Simulation summary

At the r²SCAN level, perovskite LaInO3 shows a V/N of 14 Å3/atom. In experiments on it, the volume is 13.97 Å³/atom (295 K, diffraction). At the r²SCAN level, the (12-33) surface of Ti3Ni4Ga2 (P-3m1) (no spin) shows a surface energy γ of 2.1 J m⁻². According to r²SCAN, La3Re2O10 (C2/m) (remark: with most of the surface rearranged) has a Wulff shape elongation of 1.17, a flatness of the Wulff construction of 1.364, an area fraction of the dominant facet family in the Wulff shape of 38 %, a mean specific surface energy of the Wulff polyhedron of 0.79 J m⁻², an E_f of a 5 nm nanoparticle of -2.769 eV per atom and a sphericity of the Wulff shape of 0.91. At the r²SCAN level, monoclinic Sc5TiN4 (C2/m) shows a ρ_calc of 4.05 g/cm³, an energy above the convex hull of competing phases of 88 meV/atom, a cohesive energy per atom of 6.07 eV per atom and a density of states at the Fermi energy of 0.35 per eV per atom. At the r²SCAN+rVV10 level, the (201) surface of Sc4As3Te (Cmmm) shows an electron work function of 3.8 eV. According to HSE06, as a correction to r²SCAN, the (10-10) surface of GaAlN2 (P3m1) has an E_vac − E_C (HSE06) of 2.26 eV and a HSE06 ionisation potential (IP) for the lowest-energy facet of 6.50 eV. According to r²SCAN+U, scheelite LuCrO4 has a heat of formation of -2.7 eV per atom. At the r²SCAN level, triclinic Ga7Ta8ReF48 (P1) shows a V/N of 17 Å3/atom. At the r²SCAN level, a neutral iron monovacancy in tetragonal Fe2CoPt5 (P4/mmm) shows a vacancy-induced Δμ_tot of -3.66 μB. According to r²SCAN+rVV10, o-ZrRuP has a V/N of 15 Å3/atom. At the r²SCAN+rVV10 level, orthorhombic La7Ru3 (Pnma) shows a net magnetization of 0.0 μB per atom. At the r²SCAN level, a neutral oxygen monovacancy in monoclinic NiWO4 (P2/c) (O-rich conditions) shows a defect formation enthalpy ΔH_f of 5.2 eV. At the r²SCAN+rVV10 level, tetragonal Ir4Ge5 (P-4c2) shows a ρ_calc of 12.97 g/cm³, an energy above the convex hull of competing phases of -44 meV/atom and a cohesive energy per atom of 5.99 eV per atom. At the HSE06 level, orthorhombic CsNbN2 (Pbca) shows a computed smallest direct gap of 2.71 eV and a computed band gap in the presence of spin-orbit coupling of 2.68 eV. According to r²SCAN+D4, monoclinic VSe2I2 (C2/m) has an exfoliation energy per unit area of 11.3 meV/Å^2. According to r²SCAN, the (10-10) surface of Nb3W5 (R-3m) has a surface energy γ of 3.4 J m⁻². At the r²SCAN+rVV10 level, monoclinic Na2HfS3 (C2/m) shows a heat of formation of -1.7 eV per atom. According to r²SCAN, cinnabar-type HgSe has a V/N of 28 Å3/atom. Measurements on HgSe (F-43m) find a volume of 28.15 Å³/atom (diffraction). According to a hydrogen-like model (on r²SCAN+rVV10's band mass), Bi on Mg's site in NiAs-type MgTe (P63/mmc) (remark: a hydrogen-like estimate) has a depth of the donor charge transition level from the CBM of 0.01 eV and a distance of the deepest charge transition level from the closer band edge of 0.01 eV. At the r²SCAN+rVV10 level, orthorhombic Ag2GeTe3 (Imm2) shows a V/N of 31 Å3/atom. At the r²SCAN level, rock-salt BaO (Fm-3m) shows a surface oxygen vacancy formation energy of 5.68 eV. At the PBEsol level, tetragonal Hf5Si4 (P41212) shows a ρ_calc of 10.68 g/cm³, an energy above the convex hull of competing phases of 7 meV/atom and a density of states at the Fermi energy of 0.54 per eV per atom. At the r²SCAN+rVV10 level, the orthorhombic TaNiB2(201) surface (Pnma) (non-spin-polarized) shows a surface energy γ of 3.4 J m⁻². At the the study of adsorption in BEEF-vdW (on RPBE's structures) level, the L12-ordered Fe3Pt(111) surface shows a BEEF-vdW ensemble spread of the O* binding energy of 0.19 eV. According to r²SCAN, cubic Fe3Co4Al (Im-3m) has a largest atomic magnetic moment of 3.05 μB, a magnetization of 1.90 T, a Fermi-level spin polarization magnitude of 62 % and an energetic preference for ferromagnetism over the lowest-lying alternative ordering of 205 meV per magnetic atom. At the HSE06 level, monoclinic LiTa3O8 (P21/c) shows a V/N of 11 Å3/atom. In experiments on LiTa3O8 (C2/c), the volume is 11.41 Å³/atom (diffraction). At the HSE06 level, K2NiF4-type Sr2TiO4 shows a computed smallest direct gap of 3.71 eV. According to r²SCAN, the cubic Fe7InN2(100) surface (Fm-3m) has a surface energy γ of 1.4 J m⁻². According to r²SCAN+D4, rhombohedral Bi3SbTe6 (R-3m) has a V/N of 35 Å3/atom. According to r²SCAN+rVV10, the (130) surface of Sr2F5 (Ibam) has a surface energy γ of 0.7 J m⁻². According to r²SCAN, the (101) surface of MnRuAs2 (P21/m) (slab: large) has a r2SCAN-calculated adsorption energy E_ads for CO of -0.646 eV. According to r²SCAN, monoclinic ordered AgGaTe0.5S1.5 (C2) has a V/N of 24 Å3/atom.